[DFT-r2SCAN] Pt2Sn3 [P63/mmc]: bulk modulus B = 119 GPa
[DFT-PBE] Sc2ZrO4S [P63/mmc]: bulk modulus B = 162 GPa
[r2SCAN+rVV10] Li2BaEuSb2 [P-3m1]: bulk modulus B = 36 GPa
[DFT-r2SCAN] geikielite (magnesium titanate) [R-3]: bulk modulus B = 179 GPa; vs experiment: bulk modulus = 161 GPa (single crystal, high-pressure single-crystal X-ray diffraction)
[DFT-r2SCAN] LuCuSi [P63/mmc]: bulk modulus B = 106 GPa
[DFT-r2SCAN] W2Re2C3 [R-3m]: bulk modulus B = 409 GPa
[DFT-r2SCAN] ScCuSn [P63mc]: bulk modulus B = 93 GPa
[r2SCAN+rVV10] Ba2Bi2O2Te3 [C2/m]: bulk modulus B = 37 GPa